First-principles data

| crystal | space group | case | functional | result | expt. |
|---|---|---|---|---|---|
| cubic InAlNb6 | Pm-3 | - | LDA (VWN) | near-Fermi-level density of states (DOS, window half-width ≈ 0.2 eV) 1.426 states/eV per atom | - |
| tetragonal AlWTa2 | P4/mmm | - | LDA+SOC | calculated band gap 0.00 eV | - |
| trigonal GaIn5Sb6 | P3m1 | - | r2SCAN | V/N 34.2 Å³ per atom | - |
| cubic SnSe2 | Fd-3m | - | rSCAN | V/N 27.2 Å³ per atom | SnSe2 (P-3m1): volume 25.74 Å³/atom (diffraction) |
| monoclinic CH6N4O4 | P2_1/c | at 2 GPa | PBEsol+D3 | calculated direct band gap 1.549 eV | - |
| Ga3Al2N4P | Cm | - | HSE06 | calculated direct band gap 1.472 eV | - |
| cubic Ir3Fe | Pm-3m | +0.8% uniaxial strain parallel to [001] | BEEF-vdW | near-Fermi-level density of states (DOS, window half-width ≈ 0.4 eV) 1.120 states/eV per atom; highest spin magnetic moment among all atomic sites 2.715 μ_B; E(ε) − E(0) 0.804 meV per atom; σ (uniaxial, tension positive) 2.323 GPa | - |
| NaCl-type LaN | - | - | revPBE0 | V/N 18.6 Å³ per atom | volume 18.62 Å³/atom (diffraction) |
| hexagonal CuLa3GeS7 | P6_3 | - | r2SCAN | V/N 22.9 Å³ per atom | volume 22.41 Å³/atom (296 K, diffraction) |
| cubic BeO | Fm-3m | - | LDA | VRH Poisson's ratio 0.225 | BeO (P63mc): Poisson's ratio 0.26 (ceramic, 99.5% BeO) |
| orthorhombic FeTl2Se2 | Ibam | at the lattice parameters of K2FeSe2 | r2SCAN | highest spin magnetic moment among all atomic sites 3.407 μ_B | - |
| TaAs | I41md | +2% uniaxial strain along [100] | r2SCAN | calculated band gap 0.00 eV | - |
| triclinic C12H8N2O4 | P-1 | at 2 GPa | HSE06+D3 | calculated direct band gap 3.494 eV; harmonic mean of the directional hole effective masses 4.389 mₑ | - |
| rhombohedral Bi2Sr3O8 | R-3m | at the lattice parameters of Sr3V2O8 | LDA | calculated direct band gap 1.510 eV | - |
| monoclinic VBaAs2O8 | C2/m | (001) in-plane biaxial strain of +1% | HSE06 | calculated band gap 2.79 eV | - |
| Sr5PbSe6 | P-31m | - | MS2 | electron effective mass 1.25 mₑ | - |